Computed values

Calculations on Cd2PbS3 (I-4m2) with PBEsol+D3 (remark: doubtful: the cell is unstable against strain in DFT) yield an elastic tensor component C11 of 73.47 GPa, an elastic tensor component C12 of 43.44 GPa, an elastic tensor component C13 of 58.31 GPa, an elastic tensor component C33 of 72.54 GPa and an elastic tensor component C44 of -256.7 GPa.

Calculations on rhombohedral SrCP2 (No. 166) with PET-OMat-S (machine-learned potential) yield an elastic tensor component C11 of 30.17 GPa, an elastic tensor component C12 of 20.96 GPa, an elastic tensor component C13 of 21.67 GPa, an elastic tensor component C33 of 40.23 GPa and an elastic tensor component C44 of 0.42 GPa.

Calculations on rutile RhO2 with PET-OMAD-S (machine-learned potential) yield an elastic tensor component C11 of 258.1 GPa, an elastic tensor component C12 of 272.3 GPa, an elastic tensor component C13 of 186.7 GPa, an elastic tensor component C33 of 535.3 GPa and an elastic tensor component C44 of 118.5 GPa.

With PET-MAD-S 1.6 (machine-learned potential), we obtain for cubic W3Nb (No. 221) (remark: doubtful: the cell is unstable against strain in DFT) an elastic tensor component C11 of 78.93 GPa, an elastic tensor component C12 of 281.5 GPa and an elastic tensor component C44 of -54.57 GPa.

With PET-OMAD-S (machine-learned potential), we obtain for cubic Laves phase ZrV2 an elastic tensor component C11 of 119.5 GPa, an elastic tensor component C12 of 126.0 GPa and an elastic tensor component C44 of 0.51 GPa.

With DFT (PBEsol), we obtain for rhombohedral NaHF2 (No. 166) (at 4 GPa) an elastic tensor component C11 of 59.23 GPa, an elastic tensor component C12 of 37.21 GPa, an elastic tensor component C13 of 50.23 GPa, an elastic tensor component C33 of 139.2 GPa and an elastic tensor component C44 of -2.48 GPa.

With DFT (PBEsol), we obtain for tetragonal V2TlS2 (No. 139) (remark: doubtful: the cell is unstable against strain in DFT) an elastic tensor component C11 of 101.3 GPa, an elastic tensor component C12 of 120.9 GPa, an elastic tensor component C13 of 40.36 GPa, an elastic tensor component C33 of 79.24 GPa and an elastic tensor component C44 of 23.16 GPa.

With EAM (force field), we obtain for tetragonal Ta2CuAl (No. 123) (remark: doubtful: it relaxed to a cell whose proportions differ from the given one's by over 8%) an elastic tensor component C11 of 256.8 GPa, an elastic tensor component C12 of 39.32 GPa, an elastic tensor component C13 of 110.6 GPa, an elastic tensor component C33 of 166.0 GPa and an elastic tensor component C44 of 49.47 GPa.

With PET-OMat-S+D3(BJ) (machine-learned potential), we obtain for YPS4 (I-4) (on the lattice of InPS4) an elastic tensor component C11 of 49.78 GPa, an elastic tensor component C12 of 32.89 GPa, an elastic tensor component C13 of 30.78 GPa, an elastic tensor component C33 of 19.31 GPa and an elastic tensor component C44 of -2.57 GPa.

Calculations on fcc Ti with PET-OMAD-S (machine-learned potential) yield an elastic tensor component C11 of 87.37 GPa, an elastic tensor component C12 of 103.5 GPa, an elastic tensor component C44 of 50.33 GPa and a frequency of the highest optical mode at Γ in the computed cell of 190.2 1/cm.

Calculations on CsCl-type LaHg (Pm-3m) with PET-OMAD-S (machine-learned potential) yield an elastic tensor component C11 of 57.13 GPa, an elastic tensor component C12 of 57.10 GPa and an elastic tensor component C44 of 22.39 GPa.

Calculations on tetragonal Mo3Ag (No. 123) with DFT (PBEsol) (remark: doubtful: the cell is unstable against strain in DFT) yield an elastic tensor component C11 of 392.2 GPa, an elastic tensor component C12 of 192.1 GPa, an elastic tensor component C13 of 144.8 GPa, an elastic tensor component C33 of 321.4 GPa and an elastic tensor component C44 of 70.85 GPa.

With SevenNet-0 (machine-learned potential), we obtain for AuNi2Si (Fm-3m) (remark: doubtful: the cell is unstable against strain in DFT) an elastic tensor component C11 of 145.6 GPa, an elastic tensor component C12 of 193.6 GPa and an elastic tensor component C44 of -62.74 GPa.

Calculations on TaWAl4 (P4/mmm) with DFT (PBEsol) (remark: doubtful: the cell is unstable against strain in DFT) yield an elastic tensor component C11 of 114.8 GPa, an elastic tensor component C12 of 204.4 GPa, an elastic tensor component C13 of 119.0 GPa, an elastic tensor component C33 of 203.6 GPa and an elastic tensor component C44 of 127.4 GPa.

Calculations on AuCuAl (F-43m) with SevenNet-0 (machine-learned potential) yield an elastic tensor component C11 of 107.2 GPa, an elastic tensor component C12 of 120.3 GPa and an elastic tensor component C44 of -3.88 GPa.

With SevenNet-0 (machine-learned potential), we obtain for B2 AuZn (No. 221) an elastic tensor component C11 of 106.5 GPa, an elastic tensor component C12 of 112.1 GPa and an elastic tensor component C44 of 5.67 GPa. In the lab, it shows a C11 of 141.8 GPa (single crystal, ultrasonic pulse echo), a C12 of 133.9 GPa (single crystal, experiment) and a C44 of 54.52 GPa (single crystal, ultrasonic pulse echo).

With MACE-MPA-0 (machine-learned potential), we obtain for hexagonal AuIn2Sn (No. 187) an elastic tensor component C11 of 31.17 GPa, an elastic tensor component C12 of 40.17 GPa, an elastic tensor component C13 of 37.32 GPa, an elastic tensor component C33 of 63.44 GPa and an elastic tensor component C44 of 3.54 GPa.

With PET-OMAD-S (machine-learned potential), we obtain for rhombohedral MgCN2 (No. 166) an elastic tensor component C11 of 145.9 GPa, an elastic tensor component C12 of 47.13 GPa, an elastic tensor component C13 of 63.03 GPa, an elastic tensor component C33 of 369.4 GPa and an elastic tensor component C44 of -2.93 GPa.